Calculated properties

r2SCAN+D4 gives sulvanite-type Cu3NbSe4 a mean atomic volume of 22.2 Å³ per atom.
Experiment gives Y2O3 (Ia-3) a C44 of 74.6 GPa (cubic). HSE06+D3 gives cubic Y2O3 an elastic stiffness c33 of 232 GPa, an elastic stiffness c44 of 77.7 GPa and an elastic stiffness c66 of 77.7 GPa.
In the lab, Ti2Ga (P63/mmc) shows a volume of 16.15 Å³/atom (diffraction). r2SCAN+rVV10 predicts that Ti2Ga in P63/mmc has a mean atomic volume of 16.0 Å³ per atom.
Experiment gives Na3PS4 (P-421c) a volume of 21.44 Å³/atom (300 K, diffraction). r2SCAN+rVV10 predicts that α-Na3PS4 has a mean atomic volume of 20.8 Å³ per atom.
As measured, Ba3Dy2P4S16 (Pbcn) has a volume of 24.72 Å³/atom (293 K, diffraction). optB88-vdW gives Ba3Dy2P4S16 in Pbcn, orthorhombic a mean atomic volume of 24.9 Å³ per atom.
r2SCAN predicts that spinel CdCr2Se4 has a Cr spin moment of 2.95 μB.
Measurements on FeSe (P4/nmm) find a Debye temperature of 223 K (in the orthorhombic phase below about 90 K, from the low-temperature heat capacity, on a single crystal). r2SCAN gives beta-FeSe in P4/nmm, tetragonal a P-wave velocity of 2.74 km/s, a speed of sound (shear) of 1.66 km/s and a Debye temperature (ΘD) of 171 K.
PBE predicts that LaAl in Cmcm, orthorhombic has a unit-cell parameter a of 9.488 angstrom, a unit-cell parameter b of 7.773 angstrom and a length of lattice vector c of 5.761 angstrom.